Calculated properties

crystal & symmetry & theory & remark & V/N [Å3/atom] & experiment \\
\hline
La$_{3}$FeGa$_{3}$Ge$_{2}$ & P$\bar{6}$2m, No. 189 & r2SCAN+rVV10 & - & 22 & - \\
Ba2SrCaSeS3 & Pm & PET-MAD-S 1.6 (machine-learned potential) & - & 30 & - \\
ordered InTe$_{0.75}$S$_{0.25}$ & Fmm2, No. 42 & PET-MAD-S 1.6 (machine-learned potential) & - & 32 & - \\
Ca$_{4}$Ga$_{8}$SnGe$_{3}$ & I4/mmm, No. 139 & PET-MAD-S 1.6 (machine-learned potential) & - & 21 & - \\
La3AuGa2 & P4/mmm & DFT-PBEsol & - & 25 & - \\
Hf2Ni3 & Cmce & DFT-r2SCAN & - & 15 & - \\
MnFe$_{2}$ZnN & P4/mmm, No. 123 & DFT-HSE06 & - & 12 & - \\
SrPb$_{2}$O$_{2}$BrCl & P$\bar{1}$, No. 2 & DFT (LDA) & - & 23 & - \\
Sn$_{4}$S$_{7}$O & R3, No. 146 & DFT-r2SCAN & - & 20 & - \\
scheelite lutetium orthovanadate & - & r2SCAN+rVV10 & - & 11 & LuVO4 (I41/amd): volume = 12.80 Å³/atom (298 K, diffraction) \\
VMo$_{6}$ & R$\bar{3}$m, No. 166 & r2SCAN+SOC & - & 15 & - \\
Mg4AgGa5 & P4/mmm & PET-MAD-S 1.6 (machine-learned potential) & - & 18 & - \\
MgAgSn & I4/mmm, No. 139 & DFT-PBEsol & - & 21 & - \\
Ca$_{2}$SnTe$_{3}$ & P$\bar{3}$m1, No. 164 & DFT-PBEsol & - & 31 & - \\
Ta8Rh2GaSn & P422 & r2SCAN+rVV10 & - & 17 & - \\
Fe$_{4}$Pt$_{4}$Pd$_{2}$Mn$_{5}$Ni & P2/m, No. 10 & DFT-r2SCAN & not the ground state; doubtful: it relaxed to a cell whose proportions differ from the given one's by over 8% & 14 & - \\